L10 TiGa (space group P4/mmm), +2.4% biaxial strain in the (001) plane
functional: SCAN
average volume per atom: 16 A^3/atom

L12 NiPt3
functional: DFT (PBE)
remark: not the ground state
average volume per atom: 15 A^3/atom

Ho2Mn3Pd3 intermetallic (space group P63/mmc)
functional: DFT (PBE)
average volume per atom: 17 A^3/atom

TlPbI2Br (space group P4/mmm)
functional: PET-MAD-S 1.6 (machine-learned potential)
average volume per atom: 46 A^3/atom

Cd3BiPAs2 (space group P-6m2)
functional: DFT-LDA
average volume per atom: 29 A^3/atom

KH2PO3S (space group Cm), +1% biaxial strain in the (010) plane
functional: optB88-vdW
average volume per atom: 14 A^3/atom
experiment: unstrained KH2PO3S (Cm): volume = 14.40 Å³/atom (293 K, diffraction)

VSnAs2Cl2 (space group P2/m)
functional: rVV10
average volume per atom: 23 A^3/atom

V6PtPd intermetallic (space group P4/mmm), -0.5% isotropic strain within the (001) plane
functional: DFT (PBE)
average volume per atom: 14 A^3/atom

ordered Mg0.75Zn0.25O (space group P-43m), -1.5% isotropic strain within the (001) plane
functional: DFT (PBE)
average volume per atom: 12 A^3/atom

Fe3ReO6 (iron rhenium oxide) (space group P21/c)
functional: PBE+U
average volume per atom: 11 A^3/atom

Ti (space group Fm-3m)
functional: DFT (PBE)
average volume per atom: 17 A^3/atom
experiment: Ti (P63/mmc): volume = 17.66 Å³/atom (diffraction)

Cu4SnAs4 (copper tin arsenide) (space group P-43m)
functional: PET-MAD-S 1.6 (machine-learned potential)
average volume per atom: 20 A^3/atom

rock salt PbTe (space group Fm-3m)
functional: WC
average volume per atom: 33 A^3/atom
experiment: volume = 33.36 Å³/atom (120 K, diffraction)

GaAl2P3 (gallium aluminum phosphide) (space group I-4m2), -2% isotropic strain within the (100) plane
functional: DFT (PBEsol)
average volume per atom: 20 A^3/atom

Sr2TiNbO6 (space group P4/mmm), -1.6% uniaxial strain along [001]
functional: DFT (PBEsol)
average volume per atom: 12 A^3/atom

Cd5ZnS5Se (space group P2), +1.5% uniaxial strain along [001]
functional: Stillinger-Weber (force field)
average volume per atom: 25 A^3/atom

Cr2OTeBr2 (space group Pmm2)
functional: rev-vdW-DF2
average volume per atom: 24 A^3/atom

In2SeS (space group P-6m2), +1% biaxial strain in the (0001) plane
functional: r²SCAN+D3(BJ)
average volume per atom: 28 A^3/atom

AuMn intermetallic (space group Pm-3m)
functional: DFT (PBEsol)
average volume per atom: 15 A^3/atom

Sc3BSn (space group Pm-3m), uniaxial strain ε = -1% along [111]
functional: DFT-LDA
average volume per atom: 19 A^3/atom
experiment: unstrained Sc3BSn (Pm-3m): volume = 19.10 Å³/atom (diffraction)

HfSn2SiO8 (space group Pmmm), -1% isotropic strain within the (001) plane
functional: SevenNet-0 (machine-learned potential)
average volume per atom: 11 A^3/atom

18H-SiC
functional: DFT (PBEsol)
average volume per atom: 10 A^3/atom
experiment: SiC (R3m): volume = 10.36 Å³/atom (diffraction)

InAlPAs (space group R3m)
functional: PET-OMat-S (machine-learned potential)
average volume per atom: 25 A^3/atom

VFe intermetallic (space group Pm-3m), -0.5% isotropic strain within the (001) plane
functional: PET-OMat-S (machine-learned potential)
average volume per atom: 12 A^3/atom
experiment: unstrained VFe (Pm-3m): volume = 12.32 Å³/atom (diffraction)